{"compound": "gamma-indium(II) selenide", "method": "PBE+D3", "volume [Å³/atom]": 30.2}
{"compound": "hcp Mg", "space_group": "P63/mmc", "method": "PBEsol", "volume [Å³/atom]": 22.5, "measured": "volume 23.79 Å³/atom (diffraction)"}
{"compound": "Ir3Ni2PtCu3", "space_group": "P31m", "method": "PBE", "volume [Å³/atom]": 13.2}
{"compound": "Y2ScAlN4", "space_group": "I4/mmm", "method": "PET-OMat-S+D3(BJ) (machine-learned potential)", "volume [Å³/atom]": 12.4}